{"formula": "gadolinium oxide fluoride", "sg": "P4/nmm, No. 129", "xc": "DFT (PBEsol)", "formation energy [eV per atom]": -3.76, "expt.": "GdOF (R-3m): formation enthalpy = -1201 kJ/mol (powder, 298 K, oxide melt drop solution calorimetry)"}
{"formula": "barium metaniobate", "sg": "C2/m, No. 12", "xc": "DFT (PBEsol)", "elastic Debye temperature [K]": 379.8}
{"formula": "ScPdCu", "sg": "Cmcm", "xc": "DFT (r2SCAN)", "density of states within about 0.2 eV of the Fermi level [states/eV per atom]": 0.670, "Drude plasma energy (mean over directions) [eV]": 4.626, "resistivity times mean free path, ρλ (mean over directions) [10⁻¹⁶ Ω m²]": 12.04}
{"formula": "Pd3Hg", "sg": "I4/mmm", "xc": "HSE12s", "remark": "without LO-TO splitting", "highest zone-center phonon frequency [cm⁻¹]": 187}
{"formula": "InPtAl5", "sg": "P4/mmm, No. 123", "xc": "DFT-LDA", "formation energy [eV per atom]": -0.26}
{"formula": "ZrTi5Ga2N2", "sg": "Amm2, No. 38", "xc": "PET-MAD-S 1.6 (machine-learned potential)", "remark": "without LO-TO splitting", "highest zone-center phonon frequency [cm⁻¹]": 555}
{"formula": "MoPt2", "sg": "Immm, No. 71", "case": "(100) biaxial strain, ε = -0.8%", "xc": "DFT (r2SCAN)", "lowest optical phonon at the zone centre (negative if imaginary) [cm⁻¹]": 111.3}
{"formula": "Mg2SnGeN4", "sg": "Pmn21, No. 31", "case": "uniaxially strained by -1% along [100]", "xc": "r2SCAN+D3(BJ)-ATM", "mean electronic relative permittivity": 5.092, "long-wavelength refractive index (mean over directions)": 2.256}
{"formula": "ordered AlAs0.4Sb0.6", "sg": "I-4m2, No. 119", "case": "(001) biaxial strain, ε = +2%", "xc": "MS0", "volume [Å³ per atom]": 27.6}
{"formula": "ordered SnS1.5Se0.5", "sg": "Pm, No. 6", "xc": "hybrid DFT (HSE06)", "theoretical smallest direct gap [eV]": 1.919}
{"formula": "CsKS2", "sg": "Imm2", "xc": "DFT (r2SCAN)", "lowest optical phonon at the zone centre (negative if imaginary) [cm⁻¹]": 73.11}
{"formula": "ZrSi3C4", "sg": "R3m, No. 160", "xc": "DFT (r2SCAN)", "formation energy [eV per atom]": -0.18}
{"formula": "InGaPSb", "sg": "P21/m, No. 11", "xc": "DFT (r2SCAN)", "remark": "without LO-TO splitting", "highest zone-center phonon frequency [cm⁻¹]": 325}
{"formula": "CsRbK2CdAs2", "sg": "R3m, No. 160", "xc": "hybrid DFT (HSE06)", "theoretical band gap [eV]": 1.09}
{"formula": "GdCuMnGe2", "sg": "I-4m2, No. 119", "xc": "DFT (r2SCAN)", "transverse speed of sound in a polycrystal [km/s]": 2.686, "elastic Debye temperature [K]": 341.3}
{"formula": "CoPdGe4", "sg": "R-3m", "case": "-3% biaxial strain in the (0001) plane", "xc": "r2SCAN+rVV10", "remark": "doubtful", "energy relative to the unstrained cell [meV/atom]": 3.516}
{"formula": "K2Li2SeTe", "sg": "P4mm, No. 99", "xc": "hybrid DFT (HSE06)", "theoretical band gap [eV]": 3.24}
{"formula": "Mg3Y", "sg": "Pm-3m, No. 221", "xc": "DFT (PBEsol)", "density of states within about 0.2 eV of the Fermi level [states/eV per atom]": 0.902, "mean Fermi velocity [10⁵ m/s]": 4.464}
{"formula": "Ni5SiP", "sg": "P4/mmm, No. 123", "xc": "hybrid DFT (HSE06)", "theoretical band gap [eV]": 0.00}
{"formula": "K4HClBr2", "sg": "P2/m", "xc": "DFT (r2SCAN)", "theoretical band gap [eV]": 4.33}
{"formula": "BiAlF6", "sg": "R-3, No. 148", "case": "at 12 gigapascals", "xc": "PBEsol+D3", "remark": "without LO-TO splitting", "highest zone-center phonon frequency [cm⁻¹]": 646}
{"formula": "rhombohedral lanthanum aluminum oxide", "sg": "R-3c, No. 167", "case": "under uniaxial strain of +2.4% in the [1-100] direction, other dimensions fixed", "xc": "DFT (r2SCAN)", "mean distance to the nearest neighbour [Å]": 2.039, "shortest distance from O to its first shell of neighbours [Å]": 1.911, "longest distance from O to its first shell of neighbours [Å]": 1.932}
{"formula": "V4Ni", "sg": "C2/m, No. 12", "case": "(001) in-plane biaxial strain of +3%, no out-of-plane cell relaxation", "xc": "MEAM (force field)", "lowest optical phonon at the zone centre (negative if imaginary) [cm⁻¹]": 142.3}
{"formula": "CsRbSr2As2", "sg": "P4mm, No. 99", "xc": "DFT (PBEsol)", "elastic Debye temperature [K]": 134.4}